[DFT (PBE)] Ti2SiGe [Pmmm], -1.5% biaxial strain in the (001) plane: density of states within about 0.2 eV of the Fermi level = 0.590 states/eV per atom
[DFT-LDA] PtReS3Se [P3m1]: density of states within about 0.2 eV of the Fermi level = 0.883 states/eV per atom, largest spin moment on one atom = 0.000 μB
[DFT (PBEsol)] CoNiSi4 [R-3m], uniaxially strained by -1.5% along [0001]: density of states within about 0.2 eV of the Fermi level = 0.179 states/eV per atom, energy relative to the unstrained cell = 2.683 meV/atom
[RPBE] La2CdSi [Amm2] (remark: doubtful: the average over energy may be far from the value at the Fermi level itself, and can even change the other way): density of states within about 0.2 eV of the Fermi level = 1.113 states/eV per atom
[DFT-LDA] NiSi2 [I4/mcm]: density of states within about 0.2 eV of the Fermi level = 0.311 states/eV per atom
[DFT (PBEsol)] Ti2HfCN2 [Imm2], +1% uniaxial strain along [100]: density of states within about 0.2 eV of the Fermi level = 0.363 states/eV per atom, energy relative to the unstrained cell = 1.396 meV/atom, uniaxial stress, positive in tension = 4.483 GPa
[DFT (PBE)] IrCo2 [P-3m1], +1.2% uniaxial strain along [0001] (remark: not the ground state): density of states within about 0.2 eV of the Fermi level = 1.290 states/eV per atom, mean Fermi velocity = 3.162 10⁵ m/s, spin polarisation near the Fermi level = -18.86 %, largest spin moment on one atom = 1.699 μB
[LDA (VWN)] TaMoP2Cl2 [P-6m2], at a pressure of 1 GPa: density of states within about 0.2 eV of the Fermi level = 0.650 states/eV per atom
[r2SCAN meta-GGA] RuNbP2 [P3m1], at a pressure of 6 GPa: density of states within about 0.2 eV of the Fermi level = 0.806 states/eV per atom, mean Fermi velocity = 3.681 10⁵ m/s
[RPBE] BaMnSb2 [I4/mmm] (remark: not the ground state; doubtful): density of states within about 0.2 eV of the Fermi level = 0.745 states/eV per atom
[DFT (PBEsol)] BaYMn2O5 [P4/mmm], +2.4% strain along [001], no Poisson relaxation (remark: not the ground state): density of states within about 0.2 eV of the Fermi level = 0.254 states/eV per atom, spin polarisation near the Fermi level = 27.25 %, largest spin moment on one atom = 3.658 μB, energy relative to the unstrained cell = 2.047 meV/atom, uniaxial stress, positive in tension = 2.889 GPa [measured: unstrained BaYMn2O5 (P4/nmm): ordered moment 2.91 μB (for Mn, powder neutron diffraction)]
[r2SCAN meta-GGA] Nd2CuS4 [I4/mmm] (remark: doubtful): density of states within about 0.2 eV of the Fermi level = 0.189 states/eV per atom, spin polarisation near the Fermi level = 2.31 %
[DFT (PBEsol)] LiPt7 [Fm-3m], uniaxially strained by +1.6% along [110]: density of states within about 0.2 eV of the Fermi level = 1.132 states/eV per atom
[DFT (PBEsol)] antiperovskite Fe3GaC: density of states within about 0.2 eV of the Fermi level = 0.876 states/eV per atom, spin polarisation near the Fermi level = -56.93 %, shear modulus (Hill average) = 105.5 GPa, Young's modulus (Hill average) = 277.5 GPa, elastic constant C44 = 71.33 GPa, largest spin moment on one atom = 1.102 μB
[DFT (PBEsol)] IrCuAl2 [P4/mmm], at a pressure of 2 GPa: density of states within about 0.2 eV of the Fermi level = 0.264 states/eV per atom, mean Fermi velocity = 7.178 10⁵ m/s
[DFT (PBEsol)] Fe2As [P4/nmm]: density of states within about 0.2 eV of the Fermi level = 0.990 states/eV per atom, spin polarisation near the Fermi level = -73.02 %, largest spin moment on one atom = 2.200 μB [measured: ordered moment 2.05 μB (Cu2Sb type, for Fe, site M(II))]